First-principles data

In3Al2As4P (Imm2) was studied in SevenNet-0 (machine-learned potential), where its volume per atom equals 26.3 Å^3/atom.
InB3P2Sb2 (Pm) was studied in PBE, where its electronic density of states near the Fermi level (within about 0.4 eV) equals 0.279 states/eV per atom.
As measured, YNbO4 (C2/c) has an optical gap of 4.4 eV (luminescence excitation spectrum). yttrium niobate (P2_1) was studied in PBE, where its calculated E_g^dir equals 3.192 eV.
The Cd_{Pb} defect in cubic antiperovskite Ca3PbO (on 1 of 8 sublattice sites) was studied in r2SCAN (remark: doubtful), where its ΔE_sub equals 1.73 eV.
Within HSE06, a neutral O vacancy (4-fold site) in InMnO3 (P63/mmc) (30-atom cell) (remark: not the ground state) is found to have a net magnetic moment of the simulation cell (spin only) of 24 μB and a maximum spin magnetic moment on a single atom of 3.657 μB.
The Al_{Si} defect (site 2 of 3) in PbSiC2 (P3m1) (on 1 of 9 sublattice sites) was studied in r2SCAN, where its ΔE_sub equals -0.07 eV.
The (11-20) surface of LuF3 (P-3m1) (5.8 Å film) was studied in PBE, where its ionization potential equals 8.28 eV.
ordered Mg0.5Cd0.25Zn0.25O (Amm2) was studied in r2SCAN, where its conduction-band effective mass equals 0.30 m_e.
The neutral As_{Sb} defect (site 2 of 3) in In2Ga4Sb3As3 (P3m1) (periodic cell with 36 atoms) was studied in HSE06, where its calculated energy separation between the highest filled and lowest empty states equals 0.000 eV.
The (100) surface of HgZnF4 (Cmmm) (7.0 Å film) was studied in LDA, where its mean NN distance equals 2.059 angstrom, its separation of the film's two opposite outermost atomic planes equals 6.293 angstrom and its minimum interatomic distance equals 1.933 angstrom.
Experiment gives Sc (P63/mmc) a Young's modulus of 74.4 GPa (CRC handbook value). Experiment gives Sc (α, P63/mmc) a Poisson's ratio of 0.279. Experiment gives Sc (α, hcp, P63/mmc) a shear modulus of 29.4 GPa (300 K). scandium (Fm-3m) was studied in PET-OMat-S (machine-learned potential), where its G_VRH equals 20.47 GPa, its VRH Young's modulus equals 53.91 GPa, its elastic stiffness constant C11 equals 63.30 GPa, its elastic stiffness constant C12 equals 41.99 GPa, its elastic stiffness constant C44 equals 31.63 GPa and its polycrystalline Poisson's ratio ν (Hill average) equals 0.317.
Within rVV10, WP (P-6m2) (remark: doubtful: it includes the strain energy of another functional's geometry) is found to have a ΔH_f of -0.26 eV atom⁻¹.
The neutral V_{Sb} defect (site 1 of 2) in ordered GaP0.5Sb0.5 (R3m) (32-atom cell, chemical potentials of the pure elements) was studied in PET-OMAD-S (machine-learned potential), where its formation energy equals 2.17 eV.
In experiments on NiTi (Pm-3m), the formation enthalpy is -62.19 kJ/mol (solution calorimetry in liquid Al). B33 NiTi was studied in PBE, where its ΔH_f equals -0.40 eV atom⁻¹.
Within PBEsol, a (010)-oriented surface of ordered In0.8Ga0.2As0.4Sb0.6 (Cm) (film thickness 8.9 Å) is found to have a γ_surf of 0.43 J/m^2.
A neutral Al vacancy in AlP (Imm2) (under -1% of biaxial strain in the (110) plane, 32-atom cell, Al-rich) was studied in PBEsol, where its formation energy equals 5.12 eV.
PtPdGeSi (Pmn2_1) was studied in MACE-MPA-0 (machine-learned potential), where its ΔH_f equals -0.56 eV atom⁻¹.
The Cu_{Ni} defect (next to 7 Fe and 5 Ni) in NiFe (Fmmm) (Cu doping level: 25%) was studied in PBE, where its electronic density of states near the Fermi level (within about 0.4 eV) equals 0.846 states/eV per atom, its spin polarization near E_F equals -37.04 %, its net magnetic moment of the simulation cell (spin only) equals 11.89 μB and its maximum spin magnetic moment on a single atom equals 2.615 μB.
Within PBE+D3(BJ), YCBr (C2/m) is found to have a ΔH_f of -1.26 eV atom⁻¹.
Within TPSS, a (001) thin film of barium orthostannate (about 13 Å thick, with lead in place of the outermost barium) is found to have an electron affinity (EA) of 2.67 eV.
The Al_{Ge} defect in ordered NiGe0.25Si0.75 (R3) (on 1 of 4 sublattice sites) was studied in PBE (remark: doubtful: it includes the strain energy of another functional's geometry), where its ΔE_sub equals -1.43 eV.
ordered Sc0.5Al0.5N (P3m1) was studied in r2SCAN, where its volume per atom equals 12.4 Å^3/atom.
Within PBE, a (100)-oriented surface of TiFeB2 (Pmn2_1) (film thickness 4.5 Å) (remark: not the ground state) is found to have a workfunction of 4.13 eV.
Within PET-OMAD-S (machine-learned potential), ordered Sn0.5Ge0.25Si0.25 (R-3m) is found to have a ΔH_f of 0.13 eV atom⁻¹.
A (10-11)-oriented surface of Ni2Cu3 (R-3m) (film thickness 4.3 Å) was studied in PBEsol, where its electronic density of states near the Fermi level (within about 0.2 eV) equals 1.111 states/eV per atom.
In the lab, Bi2Te2Se (R-3m) shows a band gap of 0.3 eV (n-type). Within r2SCAN, kawazulite (Bi2Te2Se) is found to have a calculated E_g^dir of 0.520 eV.
Within PET-OMAD-S+D3(BJ) (machine-learned potential), Sn substituting for Al (site 1 of 5) in GaAl5Sb6 (P3m1) (1 in 15) is found to have a ΔE_sub of 0.35 eV.
MnCoAl2 (P4/mmm) was studied in LDA, where its net magnetization equals 0.39 μB per atom.
A (010)-oriented surface of ordered Sn0.5Ge0.5N (Ima2) (film thickness 7.8 Å) was studied in PBE, where its mean NN distance equals 1.930 angstrom, its separation of the film's two opposite outermost atomic planes equals 5.966 angstrom and its minimum interatomic distance equals 1.765 angstrom.
Within PBEsol, ordered Mg0.25Zn0.75S (P3m1) (at a (0001) biaxial strain of +1%) is found to have an a-axis lattice constant of 3.870 angstrom and a c-axis length of 12.52 angstrom.
As measured, AgAlO2 (R-3m) has a = 2.89, c = 18.27 Å. delafossite silver aluminate (R-3m) was studied in PBE, where its a-axis lattice constant equals 2.923 angstrom, its c-axis length equals 18.55 angstrom, its ρ equals 6.056 g/cc, its mean NN distance equals 1.989 angstrom and its minimum interatomic distance equals 1.944 angstrom.
The (10-10) surface of MgTe (P63mc) (12.0 Å film) was studied in r2SCAN (remark: doubtful: it includes the strain energy of another functional's geometry), where its γ_surf equals 0.44 J/m^2.